| Formula | Space group | Case | Functional | Remark | Result | experimental value |
|---|---|---|---|---|---|---|
| Sb3B5N8 | P3m1 | - | r²SCAN+D3(BJ) | - | D_calc 4.711 g/cm^3; mean NN distance 1.773 Å; cell length a 2.744 Å; lattice constant c 28.72 Å; average first-shell bond length around the Sb site 2.142 Å | - |
| δ′-niobium nitride | - | - | DFT-PBE | - | mean density of states in a window of roughly ±0.2 eV centred on E_F 0.204 states/eV per atom; Fermi-surface average of v_F 4.504 10⁵ m/s; G_Hill 199.7 GPa; VRH Young's modulus 494.9 GPa; C11 584.8 GPa; C12 202.9 GPa | NbN (hexagonal epsilon, P63/mmc): shear modulus 201 GPa (ceramic, 300 K, ultrasonic measurements); NbN (ε, hexagonal, P63/mmc): Young's modulus 480 GPa |
| Zr3HfO8 | Pmm2 | under biaxial strain of +3% in the (001) plane, other dimensions fixed | vdW-DF-cx | doubtful | orientationally averaged effective hole mass (harmonic average) 1.401 mₑ | - |
| Ru2Co3Cu5 | P-6m2 | -1% biaxial strain in the (10-10) plane | PET-OMat-S (machine-learned potential) | - | volume per atom 11.9 Å³ per atom | - |
| SnSi2CGe2 | P3m1 | uniaxial strain ∥ [0001]: -3% | optB88-vdW | - | calculated E_g 0.00 eV | - |
| Ni4Pd3Ge4Si | I4mm | biaxially strained by +1% in the (001) plane | PET-OMat-S (machine-learned potential) | - | volume per atom 14.2 Å³ per atom | - |
| Sn3CuO4 | P4/mmm | - | rev-vdW-DF2 | - | net magnetic moment μ 0.05 μ_B/atom | - |
| CrMoW2N4 | P3m1 | - | DFT-PBE | doubtful | cell length a 2.843 Å; lattice constant c 11.18 Å; D_calc 12.13 g/cm^3; mean NN distance 2.130 Å; shortest bond length from Cr to its first coordination sphere 2.051 Å; longest Cr–X distance (X = first-shell neighbor) 2.136 Å | - |
| sodium niobate | R3m | uniaxial strain ∥ [0001]: +1.6%, transverse dimensions constant | DFT-PBEsol | - | mean NN distance 2.001 Å; shortest bond length from Na to its first coordination sphere 2.516 Å; longest Na–X distance (X = first-shell neighbor) 2.516 Å | - |
| PdCo | R-3m | - | DFT-PBE | - | net magnetic moment μ 1.11 μ_B/atom | PdCo (alloy, Fm-3m): saturation moment per atom 1.165 μB (magnetic induction) |
| Zn2GeSnO6 | R3 | - | DFT-PBEsol | - | volume per atom 10.7 Å³ per atom | - |
| Y2NiGa8 | P4/mmm | - | DFT-PBE | - | maximum local spin moment 0.000 μ_B | - |